Simulation summary

| Compound | Symmetry | Case | Functional | Remark | Result | measured |
|---|---|---|---|---|---|---|
| Ba₂ZrTaO₆ | Fm-3m, no. 225 | neutral Ta-site vacancy (V_Ta), relative to the pure elements, supercell of 40 atoms | GGA-PBEsol | - | formation energy E_f 5.67 eV | - |
| HfTiC₂ | P4/mmm, no. 123 | (1 1 0) facet, 6.7 Å slab | GGA-PBE | - | DOS near E_F (about ±0.2 eV) 0.201 states/eV per atom | - |
| In₂GaAlSb₄ | P3m1, no. 156 | (11-20) facet, 11.2 Å slab | GGA-PBEsol | - | IP 4.76 eV | - |
| β-GaSe | P63/mmc | sheet, 1 layer | LDA | - | electron affinity χ 4.20 eV | GaSe (phase not stated): electron affinity = 3.35 eV |
| Ge2SbAuTe5 | P3m1 | As substituting for Te (next to 6 Ge), 1 in 20 | r²SCAN | - | DOS near E_F (about ±0.4 eV) 0.485 states/eV per atom | - |
| CaBi₂ | Cmcm, no. 63 | - | PET-MAD-S 1.6 (machine-learned potential) | - | volume 31.3 Å³/atom | volume = 30.82 Å³/atom (diffraction) |
| Bi₂Sb₂SeTe₅ | P-1, no. 2 | Mg-for-Bi substitution (Mg_Bi), substituted fraction x = 1/6 | TPSS | doubtful: it includes the strain energy of another functional's geometry | substitution energy E_sub -0.99 eV | - |
| SnSSe | - | nanosheet | HSEsol | - | electron affinity χ 5.20 eV | - |
| Fe₂B | I4/mcm, no. 140 | neutral Fe antisite on the B site (Fe_B), supercell size: 24 atoms | GGA-PBEsol | - | DOS near E_F (about ±0.4 eV) 0.996 states/eV per atom; spin polarization P close to the Fermi level 1.88 %; total magnetic moment per cell 23.28 μB; maximum spin magnetic moment on a single atom 1.556 μB | - |
| GeBi₂S₂Te₂ | - | nanosheet | HSE03 | doubtful: the step to a band edge, which was taken from another method's bands, may not hold here | IP 5.30 eV | - |
| BiBr₃ | - | Ti-for-Bi substitution (Ti_Bi) in a sheet, dopant: Ti, 12.5% | HSEsol | - | electron affinity χ 4.47 eV | - |
| Ga₃P₂As | P3m1, no. 156 | Fe-for-Ga substitution (Fe_Ga) (next to 4 P), substituted fraction x = 1/12 | GGA-PBE | doubtful | substitution energy E_sub 1.65 eV | - |
| Ru₂Pt₅Ge₂Si₂ | P3m1, no. 156 | - | optB86b-vdW | doubtful: it includes the strain energy of another functional's geometry | formation energy per atom -0.26 eV per atom | - |
| GaNbO₄ | I-4m2, no. 119 | (1 0 0) facet, 7.6 Å slab | HSE06@PBE | - | theoretical minimum direct energy gap 5.116 eV | - |
| CdZn2Te3 | P3m1 | neutral Cd-on-Zn antisite (site 1 of 2), 24-atom cell | r²SCAN | - | mean outward relaxation of the nearest neighbours around the defect 0.130 angstrom; greatest distance moved by any host atom 0.183 angstrom | - |
| wurtzite-derived MgGeN₂ | - | (1 0 0) facet, 13.7 Å slab | WC | - | electron affinity χ 3.11 eV | - |